Calculated properties

Si by PET-OMat-S (machine-learned potential) => volume 20.4 Å³/atom [measured: volume = 20.02 Å³/atom (300 K, diffraction)]